Calculated properties

BeZn₂STe₂ in No. 186, biaxial ε_∥ = +3%, (112̄0) plane
functional: HSE12s
theoretical band gap: 1.20 eV

α-MoB2 in P6/mmm
functional: HSE06 hybrid DFT
volume: 8.6 Å³/atom
experimental value: volume = 8.27 Å³/atom (diffraction)

ZnHgSn₂P₃Sb in No. 1
functional: HSE06 hybrid DFT
volume: 26.1 Å³/atom

Zr₃Se₂SH₃Cl₃ in No. 8
functional: DFT-LDA
remark: doubtful: it includes the strain energy of another functional's geometry
energy of mixing from ZrSHCl and ZrSeHCl in the R3m structure: 0.344 meV/atom